We ran r²SCAN+U on NiPdO(PO4) (space group C2/c) and found that its largest atomic moment is 1.71 μB, its magnetisation is 0.00 T and its lead of parallel spins over the best other order is -9.9 meV per magnetic atom.

We ran r2SCAN on Mn₂GeSiTe₆ (space group P31m, trigonal) and found that its largest atomic moment is 4.18 μB, its magnetisation is 0.31 T, its size of the spin polarisation at Fermi level is 100 % and its lead of parallel spins over the best other order is 29 meV per magnetic atom.

We ran r2SCAN on VCa₂O₄ (space group I4/mmm, tetragonal) (remark: the magnetic order is undecided) and found that its largest atomic moment is 0.75 μB, its magnetisation is 0.00 T, its size of the spin polarisation at Fermi level is 0.0 % and its lead of parallel spins over the best other order is -1 meV per magnetic atom.

When GdEuN₂ (space group P4/nmm, tetragonal) is calculated with r2SCAN, the largest atomic moment is 6.90 μB, the magnetisation is 0.00 T and the size of the spin polarisation at Fermi level is 0.0 %.

We ran PBE on MnSO4 (space group Pc) and found that its largest atomic moment is 3.98 μB, its magnetisation is 0.00 T and its lead of parallel spins over the best other order is -10 meV per magnetic atom. In experiments on MnSO4 (Cmcm), the ordered moment is 4.8 μB (for Mn, 4.2 K, neutron powder diffraction).

When Fe₂MnTl₂S₅ (space group Imm2, orthorhombic) is calculated with r2SCAN, the largest atomic moment is 3.92 μB, the magnetisation is 0.00 T and the lead of parallel spins over the best other order is -372 meV per magnetic atom.

We ran HSE06 on MnCoO₂ (space group P2₁/c, monoclinic) and found that its largest atomic moment is 3.98 μB, its magnetisation is 0.00 T and its lead of parallel spins over the best other order is -115 meV per magnetic atom.

We ran r2SCAN on NaAgCuF6 (space group C2/c) and found that its largest atomic moment is 1.11 μB and its magnetisation is 0.10 T.